Simulation summary

Formula & Symmetry & System & Theory & Remark & Result & experiment \\
\hline
beta-Ge3N4 & P6_3/m, #176 & - & PBE+D3 & - & calculated maximum bandgap in the neighbourhood of the Fermi energy 1.899 eV; calculated electronic gap between occupied and empty levels 1.899 eV & - \\
tetragonal TiPbO3 & P4mm, #99 & - & PBEsol+U & - & calculated maximum bandgap in the neighbourhood of the Fermi energy 2.508 eV; calculated electronic gap between occupied and empty levels 2.508 eV & - \\
Ga3InSe3S & P3m1, #156 & neutral Se-site vacancy (site 3 of 3), 32-atom cell & HSE06@PBE & - & calculated maximum bandgap in the neighbourhood of the Fermi energy 0.705 eV; calculated electronic gap between occupied and empty levels 0.705 eV & - \\
SnGeSi2O8 & Pmmm & In substituting for Sn, 1 in 4 & PW91 & - & calculated maximum bandgap in the neighbourhood of the Fermi energy 1.679 eV; calculated electronic gap between occupied and empty levels 0.000 eV & - \\
ordered In0.25Al0.75N & P3m1, #156 & - & DFT-PBEsol & - & calculated maximum bandgap in the neighbourhood of the Fermi energy 1.148 eV; calculated electronic gap between occupied and empty levels 1.148 eV & - \\
rock-salt RbI & Fm-3m, #225 & neutral I-site vacancy, 32-atom cell & PBE+D3(BJ) & doubtful: the moment doesn't fit the electron count, so bands are partly filled on this k-mesh & calculated maximum bandgap in the neighbourhood of the Fermi energy 3.031 eV; calculated electronic gap between occupied and empty levels 0.000 eV & undoped RbI (rocksalt, Fm-3m): band gap 6.1 eV \\
ordered Sn0.25Si0.75O2 & C2/m, #12 & - & TASK & - & calculated maximum bandgap in the neighbourhood of the Fermi energy 4.893 eV; calculated electronic gap between occupied and empty levels 4.893 eV & - \\
TiBaO3 & P4mm, #99 & under -2.4% of biaxial strain in the (001) plane & DFT-PBE & - & calculated maximum bandgap in the neighbourhood of the Fermi energy 1.828 eV; calculated electronic gap between occupied and empty levels 1.828 eV & unstrained TiBaO3 (P4mm): band gap 3.05 eV (ceramic, 298 K) \\
AlGaB4N6 & Cm, #8 & Pb incorporated on the Al sublattice, 1 in 6 & DFT-PBEsol & - & calculated maximum bandgap in the neighbourhood of the Fermi energy 1.864 eV; calculated electronic gap between occupied and empty levels 0.177 eV & - \\
HAlO2 & Cmc21 & neutral O vacancy (4-fold site), 32-atom cell & HSEsol & - & calculated maximum bandgap in the neighbourhood of the Fermi energy 4.414 eV; calculated electronic gap between occupied and empty levels 4.414 eV & - \\
CuBaB2O5 & C2, #5 & neutral O-site vacancy (site 1 of 3), 27-atom cell & DFT-PBE & - & calculated maximum bandgap in the neighbourhood of the Fermi energy 2.312 eV; calculated electronic gap between occupied and empty levels 0.512 eV & - \\
Mg2SSe & P3m1 & - & DFT (r2SCAN) & - & calculated maximum bandgap in the neighbourhood of the Fermi energy 3.313 eV; calculated electronic gap between occupied and empty levels 3.313 eV & - \\
AlCl3 & - & Si incorporated on the Al sublattice in a sheet, 1 in 8 & DFT (LDA) & - & calculated maximum bandgap in the neighbourhood of the Fermi energy 2.646 eV; calculated electronic gap between occupied and empty levels 0.243 eV & - \\
HgCd2S3 & I-4m2, #119 & Al incorporated on the Hg sublattice, 1 in 5 & DFT-PBEsol & - & calculated maximum bandgap in the neighbourhood of the Fermi energy 0.565 eV; calculated electronic gap between occupied and empty levels 0.000 eV & - \\
In2Cu2SeS3 & C2, #5 & Ag incorporated on the Cu sublattice, 1 in 8 & hybrid DFT (HSE06) & - & calculated maximum bandgap in the neighbourhood of the Fermi energy 1.129 eV; calculated electronic gap between occupied and empty levels 1.129 eV & CuInSe0.5S1.5 (alloy, I-42d): band gap 1.33 eV (film, 295 K, optical transmission) \\
ZnHgCd2Se4 & P3m1, #156 & neutral Se-site vacancy (next to 1 Cd and 3 Hg), 32-atom cell & DFT-PBE & - & calculated maximum bandgap in the neighbourhood of the Fermi energy 0.830 eV; calculated electronic gap between occupied and empty levels 0.830 eV & - \\
GaP & - & Se incorporated on the P sublattice, 12.5% Se & DFT-PBE & - & calculated maximum bandgap in the neighbourhood of the Fermi energy 0.884 eV; calculated electronic gap between occupied and empty levels 0.000 eV & undoped GaP (zinc blende, F-43m): band gap 2.26 eV (indirect) \\
ordered Ge0.75Si0.25 & P3m1, #156 & - & r²SCAN+rVV10 & - & calculated maximum bandgap in the neighbourhood of the Fermi energy 0.411 eV; calculated electronic gap between occupied and empty levels 0.411 eV & - \\
CdPbTe2 & R3m, #160 & - & DFT (LDA) & - & calculated maximum bandgap in the neighbourhood of the Fermi energy 0.471 eV; calculated electronic gap between occupied and empty levels 0.471 eV & - \\
ordered Ge0.75Si0.25O2 & C2, #5 & Sb incorporated on the Ge sublattice (site 2 of 2), 1 in 6 & HSE06@PBE & doubtful & calculated maximum bandgap in the neighbourhood of the Fermi energy 2.227 eV & - \\
tetragonal gamma-AlLiO2 & - & Sn incorporated on the Al sublattice, 1 in 8 & hybrid DFT (HSE06) & - & calculated maximum bandgap in the neighbourhood of the Fermi energy 3.695 eV; calculated electronic gap between occupied and empty levels 0.894 eV; total magnetization of the cell 1 Bohr magnetons; maximum local spin moment 0.135 Bohr magnetons & - \\
GaAl2BN4 & Fmm2 & neutral Ga-on-Al antisite (site 1 of 2), 32-atom cell & r²SCAN+rVV10 & - & calculated maximum bandgap in the neighbourhood of the Fermi energy 3.365 eV; calculated electronic gap between occupied and empty levels 3.365 eV & - \\
ordered Sc0.5In0.5N & Pmn2_1, #31 & - & PBE0+D3(BJ) & - & calculated maximum bandgap in the neighbourhood of the Fermi energy 3.179 eV; calculated electronic gap between occupied and empty levels 3.179 eV & - \\
ordered MoSe1.5Te0.5 & P3m1, #156 & neutral Se-site vacancy (site 3 of 3), 24-atom cell & HSE06@PBE & - & calculated maximum bandgap in the neighbourhood of the Fermi energy 0.574 eV; calculated electronic gap between occupied and empty levels 0.574 eV & MoSe1.5Te0.5 (alloy, P63/mmc): optical gap 1.42 eV (1 layer, photoluminescence peak) \\